DFT results

Within HSE06 hybrid DFT, the (100) surface plane of Ag3CsSe2 (No. 12) (15.2 Å thick layer) is found to have a CBM depth below vacuum of 3.27 eV.

Within PBEsol+D3, ordered Mg0.25Zn0.75S0.25Te0.75 (No. 38) is found to have an atomic volume of 26.7 Å3/atom.

Within DFT-LDA, vanadium substituting for zirconium in Si3Y4Zr (No. 162) (1 of 4 replaced) (remark: doubtful: it includes the strain energy of another functional's geometry) is found to have a substitution energy of 0.97 eV.

Within DFT-LDA, the (11-20) surface of HfTe (P-6m2) (9.2 Å film) is found to have a vacuum work function of 3.83 eV.

Within DFT (PBEsol), CrHfN (No. 129) is found to have a cell parameter a of 3.097 Å, a unit-cell parameter c of 7.265 Å, a density ρ of 11.65 g/cm^3, an average nearest-neighbor distance of 2.088 Å and a closest atom–atom distance of 2.034 Å.

Ir2LaO14Y5 (No. 12) was studied in DFT (PBEsol), where its density of states within about 0.4 eV of the Fermi energy equals 0.379 states/eV per atom, its electron spin polarization in an energy window around EF equals -30.35 % and its highest spin moment of any atom equals 0.902 μ_B.

Within r2SCAN meta-GGA, the (11-20) surface plane of Pb3Se2Te (No. 164) (6.6 Å thick layer) is found to have a surface formation energy of 0.54 J/m².

The (101) surface plane of O5S2Sm2Ti2 (No. 139) (3.7 Å thick layer) was studied in r2SCAN meta-GGA, where its CBM depth below vacuum equals 5.16 eV.

Al5Co2Ni2Ru (No. 8) was studied in DFT (PBEsol) (remark: doubtful: it relaxed to a cell whose proportions differ from the given one's by over 8%), where its atomic volume equals 11.9 Å3/atom.

Within PBEsol+DMFT, Co2MgO3 (No. 71) (remark: not the ground state) is found to have a largest persistent d-electron local moment in the paramagnet of 2.873 μ_B and a largest instantaneous d-electron local moment of 2.894 μ_B.

Within r2SCAN meta-GGA, V2AuS4 (Imm2) is found to have a ΔEf of -0.90 eV/atom.

Within DFT-LDA, the (100) surface plane of BaI4 (No. 2) (11.5 Å thick layer) is found to have a valence band maximum below the vacuum level of 6.21 eV.

Cadmium substituting for thallium in BrCl3PdTl2 (No. 38) (1 of 8 replaced) was studied in r2SCAN meta-GGA, where its substitution energy equals 0.96 eV.

H6K2Mn (No. 225) was studied in HSE06 hybrid DFT, where its magnetization M equals 0.33 Bohr magnetons per atom.

The neutral iodine vacancy (site 1 of 2) in a sheet of zirconium(II) iodide (I-rich case, periodic cell with 36 atoms) was studied in DFT-LDA (remark: doubtful: it includes the strain energy of another functional's geometry), where its formation energy E_f equals 4.10 eV.

Within r2SCAN+rVV10, orthorhombic copper metagermanate (remark: not the ground state) is found to have a calculated width of the largest electronic gap close to EF of 0.997 eV and a calculated highest occupied to lowest unoccupied eigenvalue gap of 0.997 eV. In experiments on it, the optical gap is 3.5 eV (roughly, at an unstated temperature, from the absorption edge).